compound  symmetry  system  lab value  theory  result
hafnium indium carbide  R3m, No. 160  -  -  r²SCAN  lattice constant a 3.305 Å; lattice constant c 22.33 Å
TiSiC₂  Pmc2₁, No. 26  vanadium at the titanium position, 1-in-8 replacement  -  r²SCAN  lattice constant a 3.220 Å; lattice constant b 5.861 Å; lattice constant c 4.819 Å; mean distance from the doped site to its 5 nearest neighbours 2.137 Å; change in volume per atom -0.614 %
YSc₂AlO₆  R3, No. 146  -  -  r²SCAN  lattice constant a 5.304 Å; lattice constant c 14.15 Å
Y8CP3S4  R-3m  -  -  r²SCAN  lattice constant a 7.831 Å; lattice constant c 19.30 Å
benitoite-type BaSi₄O₉  -  antimony at the silicon position (Sb_Si) (6-fold site), 1-in-8 replacement  -  r²SCAN  lattice constant a 6.663 Å; lattice constant c 9.721 Å; mean distance from the doped site to its 6 nearest neighbours 2.101 Å; change in volume per atom 8.478 %
SrAl₂Te₄  P4/nbm, No. 125  -  -  HSE  lattice constant a 8.349 Å; lattice constant c 6.715 Å; density 4.626 g/cm³; mean distance to the nearest neighbour 2.754 Å; shortest distance between two atoms 2.625 Å
CaV₂O₅  P2₁/m, No. 11  chlorine at the oxygen position (Cl_O) (next to 3 V), 1-in-20 replacement  -  HSE  lattice constant a 5.148 Å; lattice constant b 3.559 Å; lattice constant c 11.68 Å; mean distance from the doped site to its 3 nearest neighbours 2.421 Å; change in volume per atom 5.825 %
indium nitride  F4̄3m, No. 216  nickel at the indium position (Ni_In), 1-in-16 replacement  -  r²SCAN  lattice constant a 4.964 Å; mean distance from the doped site to its 4 nearest neighbours 1.970 Å; change in volume per atom -2.105 %
Sc₃ZnGa₂  P4/mmm, No. 123  -  -  r²SCAN  lattice constant a 3.316 Å; lattice constant c 10.12 Å
wolframite-type scandium niobate  -  calcium at the scandium position (Ca_Sc), 1-in-4 replacement  -  r²SCAN  lattice constant a 4.898 Å; lattice constant b 5.709 Å; lattice constant c 5.157 Å; mean distance from the doped site to its 6 nearest neighbours 2.296 Å; change in volume per atom 3.191 %
Si8CGe7  Pm  Sn substituting for Si (site 3 of 8), 1 in 16  -  r²SCAN  lattice constant a 6.665 Å; lattice constant b 3.852 Å; lattice constant c 12.77 Å; mean distance from the doped site to its 4 nearest neighbours 2.516 Å; change in volume per atom 2.084 %
Ge₈S₃SeTe₄  P1, No. 1  -  -  GGA-PBEsol  lattice constant a 3.976 Å; lattice constant b 9.102 Å; lattice constant c 10.99 Å
nickel monoboride  Cmcm, No. 63  oxygen at the boron position (O_B), 1-in-12 replacement  -  r²SCAN  lattice constant a 3.049 Å; lattice constant b 7.370 Å; lattice constant c 2.879 Å; mean distance from the doped site to its 2 nearest neighbours 1.524 Å; change in volume per atom 2.412 %
HfMoCr₄  F4̄3m, No. 216  -  -  r²SCAN  lattice constant a 6.909 Å
LiLuNiSn  F4̄3m, No. 216  strontium at the lutetium position (Sr_Lu), 1-in-8 replacement  -  r²SCAN  lattice constant a 6.474 Å; mean distance from the doped site to its 8 nearest neighbours 2.875 Å; change in volume per atom 2.552 %
SrN6  Fddd  -  a = 6.12, b = 11.546, c = 11.826 Å (single crystal, single-crystal X-ray diffraction, on the paper's own axes)  HSE  lattice constant a 6.113 Å; lattice constant b 11.59 Å; lattice constant c 12.04 Å
LaAgGeTe₃  P2₁/m, No. 11  bromine at the tellurium position (Br_Te) (next to 3 Ge and 2 La), 1-in-12 replacement  -  r²SCAN  lattice constant a 8.786 Å; lattice constant b 4.304 Å; lattice constant c 9.728 Å; mean distance from the doped site to its 5 nearest neighbours 3.222 Å; change in volume per atom -1.114 %
VTiCN  R3m, No. 160  phosphorus at the nitrogen position (P_N) (next to 6 Ti), 1-in-8 replacement  -  r²SCAN  lattice constant a 3.003 Å; lattice constant c 29.43 Å; mean distance from the doped site to its 6 nearest neighbours 2.296 Å; change in volume per atom 3.795 %
Bi₃SbSe₃  P2₁/m, No. 11  magnesium at the bismuth position (Mg_Bi) (next to 1 Sb and 5 Se), 1-in-12 replacement  -  r²SCAN  lattice constant a 9.001 Å; lattice constant b 4.235 Å; lattice constant c 12.04 Å; mean distance from the doped site to its 6 nearest neighbours 2.857 Å; change in volume per atom -0.773 %
chalcopyrite silver indium sulfide  I4̄2d, No. 122  palladium at the indium position (Pd_In), 1-in-10 replacement  -  r²SCAN  lattice constant a 5.829 Å; lattice constant c 11.43 Å; mean distance from the doped site to its 4 nearest neighbours 2.361 Å; change in volume per atom -1.411 %
trirutile magnesium tantalate  -  carbon at the oxygen position (C_O) (site 1 of 2), 1-in-24 replacement  -  HSE  lattice constant a 4.748 Å; lattice constant c 9.193 Å; mean distance from the doped site to its 3 nearest neighbours 2.140 Å; change in volume per atom 1.137 %
Hf₂PdNiSi₂  R3m, No. 160  -  -  HSE  lattice constant a 4.171 Å; lattice constant c 20.45 Å; density 9.348 g/cm³; mean distance to the nearest neighbour 2.516 Å; mean distance from Pd to its 8 nearest neighbours 2.589 Å
ZrTi₃Ge₂  I4mm, No. 107  -  -  r²SCAN  lattice constant a 3.751 Å; lattice constant c 14.67 Å; density 6.116 g/cm³; mean distance to the nearest neighbour 2.698 Å; shortest distance between two atoms 2.652 Å
Sr₂OPo  P4/nmm, No. 129  -  -  HSE  lattice constant a 4.833 Å; lattice constant c 9.650 Å; density 5.898 g/cm³; mean distance to the nearest neighbour 2.668 Å; shortest distance between two atoms 2.358 Å
HgP₂  Pna2₁, No. 33  cadmium at the mercury position (Cd_Hg), 6.25% Cd doping  -  HSE  lattice constant a 9.863 Å; lattice constant b 5.434 Å; lattice constant c 5.163 Å; mean distance from the doped site to its 4 nearest neighbours 2.583 Å; change in volume per atom 0.098 %
Ge₃Si  P2₁/m, No. 11  gallium at the germanium position (Ga_Ge) (site 4 of 6), 1-in-24 replacement  -  r²SCAN  lattice constant a 6.846 Å; lattice constant b 3.955 Å; lattice constant c 13.02 Å; mean distance from the doped site to its 4 nearest neighbours 2.415 Å; change in volume per atom 0.069 %
RuPt  P4/nmm, No. 129  nickel at the platinum position (Ni_Pt), 1-in-16 replacement  -  r²SCAN  lattice constant a 2.704 Å; lattice constant c 7.803 Å; mean distance from the doped site to its 12 nearest neighbours 2.735 Å; change in volume per atom -0.874 %
Rb₂AgNiF₆  Fm3̄m, No. 225  -  -  r²SCAN  lattice constant a 8.416 Å; density 5.032 g/cm³; mean distance to the nearest neighbour 2.177 Å; shortest distance between two atoms 1.934 Å
Y₃Ru₃Zn₈  C2/m, No. 12  gold at the ruthenium position (Au_Ru) (8-fold site), 1-in-6 replacement  -  GGA-PBEsol  lattice constant a 13.12 Å; lattice constant b 8.912 Å; lattice constant c 4.301 Å; mean distance from the doped site to its 8 nearest neighbours 2.631 Å; change in volume per atom 1.047 %
ZrSn₃Se₈  P2/m, No. 10  -  -  r²SCAN+D3(BJ)  lattice constant a 9.004 Å; lattice constant b 3.810 Å; lattice constant c 9.205 Å
TaNb₂Mo₅  I4/mmm, No. 139  zirconium at the niobium position (Zr_Nb), 1-in-8 replacement  -  r²SCAN  lattice constant a 4.535 Å; lattice constant c 12.83 Å; mean distance from the doped site to its 8 nearest neighbours 2.817 Å; change in volume per atom 0.578 %
cubic hafnium pyrovanadate  Pa3̄, No. 205  lutetium at the hafnium position (Lu_Hf), 1-in-4 replacement  -  r²SCAN  lattice constant a 8.940 Å; mean distance from the doped site to its 6 nearest neighbours 2.185 Å; change in volume per atom 2.288 %